First-principles data

- GaN (gallium mononitride), [1-100], [11-20] shear strain component = +6.75%: hybrid DFT (HSE06) calculated direct gap Eg,dir 2.973 eV, strain energy 18.88 meV/atom, shear stress τ 7.874 GPa [measured: unstrained GaN (wurtzite, P63mc): band gap 3.4 eV (optical)]
- PtCu3Ag2 (space group P-3m1), fixed NiCu3Ag2 cell: DFT-PBEsol calculated band gap Eg 0.0 eV
- Ga3AlP3N (space group Pmm2): LAK (remark: doubtful: it includes the strain energy of another functional's geometry) ΔE_mix vs. Pmm2 Ga3AlN4 and Pmm2 Ga3AlP4 132.8 meV/atom
- RbO (space group Immm), on the lattice of CsO: BLYP (remark: doubtful) harmonic mean of the directional hole effective masses 5.896 m₀